| compound | symmetry | system | theory | atomic volume [Å³ per atom] | measured |
|---|---|---|---|---|---|
| cubic Ir₇Zr | Fm3̄m, #225 | -1% uniaxial strain along [110] | GGA-PBEsol | 14.5 | - |
| orthorhombic strontium metaniobate | Pmma, #51 | - | MACE-MPA-0 (machine-learned potential) | 14.1 | SrNb2O6 (P21/c): volume = 13.18 Å³/atom (diffraction) |
| Ca3N2 | R-3c | - | r²SCAN | 18.2 | - |
| rhombohedral SnSb₆Te₁₀ | R3̄m, #166 | - | rVV10 | 34.1 | - |